{"compound": "Bi1 O2 Sb1 Sr2 Te3", "space_group": "Cm", "method": "HSE06", "computed smallest direct gap [eV]": 1.347}
{"compound": "ordered Cd0.75Zn0.25Te", "space_group": "P-43m", "method": "LDA", "computed smallest direct gap [eV]": 0.604}
{"compound": "Cl2 Nb1 P2 Tl3", "space_group": "Fmm2", "method": "rev-vdW-DF2", "computed smallest direct gap [eV]": 1.169}
{"compound": "MgZn3STe3", "space_group": "Amm2", "system": "-1% uniaxial strain along [100]", "method": "evGW0@r2SCAN", "computed smallest direct gap [eV]": 1.764}
{"compound": "Cl6 In1 K4 Tl1", "space_group": "C2/m", "system": "(010)-plane biaxial strain: +0.5%", "method": "HSE06", "computed smallest direct gap [eV]": 4.352, "energy relative to the unstrained cell [meV/atom]": 0.151, "mean in-plane stress, positive in tension [GPa]": 0.146}
{"compound": "WSSe", "system": "sheet", "method": "LDA", "computed smallest direct gap [eV]": 1.888}
{"compound": "ordered Ga0.625Al0.375As", "space_group": "R3m", "system": "ordered R3m structure with 38% unlike-atom pairs", "method": "MS0", "computed smallest direct gap [eV]": 1.099}
{"compound": "C7H8N4S", "space_group": "P21", "system": "(001)-plane biaxial strain: -3%", "method": "r2SCAN+D3(BJ)", "computed smallest direct gap [eV]": 2.882}
{"compound": "ordered CdS0.5Se0.5", "space_group": "P3m1", "system": "+1.12% shear, axes [11-20] and [1-100]", "method": "HSE06@PBE", "computed smallest direct gap [eV]": 1.483}
{"compound": "high quartz (SiO2)", "system": "-2.4% [0001] uniaxial strain", "observed": "unstrained SiO2 (P42/mnm): optical gap = 8.75 eV (single crystal, 290 K, optical absorption threshold)", "method": "LMBJ", "computed smallest direct gap [eV]": 9.292}
{"compound": "K1 Na1 Rb1 Sb1", "space_group": "P-6m2", "method": "B1WC", "computed smallest direct gap [eV]": 0.995}
{"compound": "ordered AgAl0.5Ga0.5Se2", "space_group": "I-4", "method": "r2SCAN0", "computed smallest direct gap [eV]": 2.780, "median energy of the optical transitions [eV]": 7.142}